| Compound | Space group | Method | K_0 [GPa] | lab value |
|---|---|---|---|---|
| V₆SnO₁₂ | P1̄ | r2SCAN+U | 204 | - |
| Cu5Ge | R32 | r2SCAN | 151 | - |
| SrGa2(SeO3)4 | P-1 | r2SCAN | 61 | - |
| CaSr₈Ba₄ | R3̄m | r2SCAN+rVV10 | 11 | - |
| Sc7In3 | Cmmm | r2SCAN+rVV10 | 67 | - |
| CdSb₄Te₇ | P3̄m1 | r2SCAN+D4 | 31 | - |
| GeAs₂Te₄ | R3̄m | r2SCAN | 27 | - |
| Ta₂Ba₃O₈ | I4₁/a | r2SCAN | 93 | - |
| Hf3GaC | Cmcm | r2SCAN | 157 | - |
| V₄LiO₁₀ | P1 | r2SCAN+U | 31 | - |
| Sc2Ge2O7 | Fd-3m | r2SCAN+rVV10 | 239 | - |
| Mn₃Ni₂O₈ | Pmn2₁ | r2SCAN+U | 170 | - |
| orthorhombic MgSiN2 | Pna21 | r2SCAN+rVV10 | 188 | bulk modulus = 184 GPa (powder) |
| Cr2O(PO4) | C2/c | r2SCAN+U | 162 | - |
| cubic nickel diphosphide | - | r2SCAN | 157 | - |
| InZnAsTe | R3m | r2SCAN | 53 | - |
| MgSr₂Li₄Si₂N₆ | C2/m | r2SCAN | 96 | - |
| Nb₄Zr | C2/m | r2SCAN | 148 | - |
| HfSnSe3 | Pnma | r2SCAN+rVV10 | 29 | - |
| CaCuAl4 | Cmcm | r2SCAN+rVV10 | 79 | - |
| CdMgTeSe | R3m | r2SCAN+rVV10 | 45 | - |
| LaNi2Rh3 | P6/mmm | r2SCAN | 176 | - |
| InKTe₂ | I4/mcm | r2SCAN | 19 | - |
| MnW₂VB₄ | Pmm2 | r2SCAN | 301 | - |
| ErAgGe | P-62m | r2SCAN | 96 | - |
| NiZnP₄O₁₂ | C2/c | r2SCAN+U | 72 | - |
| Al₄SiO₈ | P1̄ | r2SCAN+rVV10 | 176 | Al4SiO8 (mullite, Pbam): bulk modulus = 166.5 GPa (single crystal, 298 K, derived from single-crystal elastic constants, resonant ultrasound spectroscopy) |
| Mo₄Ta | I4/m | r2SCAN | 261 | - |
| Gd₄NaS₅ | I4/m | r2SCAN | 80 | - |
| Bi₆In₂Sr₅ | Pbam | r2SCAN | 31 | - |
| Pt₅B₂ | C2/c | PBEsol | 254 | - |
| V3W5 | R-3m | r2SCAN | 272 | - |